{"formula": "PbGeSi₂O₈", "sg": "C2/m, #12", "xc": "GGA-PBEsol", "frequency of the lowest Γ-point optical mode (negative values denote imaginary frequencies) [1/cm]": 103.4}
{"formula": "ZrMoN₂", "sg": "P3m1, #156", "case": "cell parameters taken from TiMoN₂", "xc": "r²SCAN", "density of states within about 0.2 eV of the Fermi energy [states/eV per atom]": 0.445, "average vF [10⁵ m/s]": 2.496}
{"formula": "Mg₂Zn₂S₂SeTe", "sg": "P1, #1", "case": "-3% biaxial strain in (001), no Poisson relaxation", "xc": "GGA-PBE", "mean nearest-neighbour distance [angstrom]": 2.406, "min. Zn–1NN distance [angstrom]": 2.317, "maximum first-shell Zn–neighbour separation r_max [angstrom]": 2.595}
{"formula": "L12 TiPt₃", "sg": "Pm-3m, #221", "xc": "MACE-MPA-0 (machine-learned potential)", "longitudinal sound velocity vl (polycrystalline) [km s⁻¹]": 4.829, "vt (polycrystal) [km s⁻¹]": 2.555, "Debye temperature ΘD from the average sound velocity [K]": 342.3}
{"formula": "TaIrCo2", "sg": "P4/mmm", "xc": "GGA-PBE", "elastic stiffness coefficient c13 [GPa]": 181.3, "elastic stiffness coefficient c33 [GPa]": 407.5, "elastic stiffness coefficient c44 [GPa]": 191.1}
{"formula": "4H-silicon carbide", "sg": "P6₃mc, #186", "case": "biaxial ε∥ = -0.5%, (0001) plane", "xc": "GGA-PBEsol", "strain along the (0001) plane normal [%]": 0.106}
{"formula": "1T-hafnium disulfide", "lab value": "highest zone-centre phonon = 336 cm⁻¹ (single crystal, Raman scattering)", "xc": "DFT-LDA", "remark": "without LO-TO splitting", "highest-frequency Γ mode without LO–TO splitting [1/cm]": 343}
{"formula": "ReMoO6", "sg": "P4/mmm", "case": "+2.4% biaxial strain in the (001) plane", "xc": "GGA-PBE", "density of states within about 0.2 eV of the Fermi energy [states/eV per atom]": 0.168, "total energy per atom referenced to zero strain [meV atom⁻¹]": 28.33, "avg. in-plane stress (+ = tension) [GPa]": 12.97}
{"formula": "cubic calcium titanate", "sg": "Pm-3m, #221", "case": "under 16 GPa", "lab value": "CaTiO3 (orthorhombic perovskite, Pnma) at ambient pressure: smallest direct gap = 3.5 eV (Gamma-Gamma, approximate)", "xc": "r²SCAN", "calculated smallest valence-to-conduction band gap at the same k-point [eV]": 2.916}
{"formula": "lanarkite-type dilead molybdate", "case": "under uniaxial strain of +2% in the [010] direction", "xc": "PET-OMat-S (machine-learned potential)", "total energy per atom referenced to zero strain [meV atom⁻¹]": 1.104, "stress along the uniaxial loading direction (positive for tension) [GPa]": 0.927}
{"formula": "LiGe", "sg": "Immm", "lab value": "LiGe (I41/a): volume = 17.23 Å³/atom (293 K, diffraction)", "xc": "GGA-PBEsol", "volume [Å³/atom]": 18.8}
{"formula": "Cu₃GeO₄", "sg": "Cm, #8", "case": "under 3 GPa", "xc": "rev-vdW-DF2", "calculated bandgap [eV]": 0.00}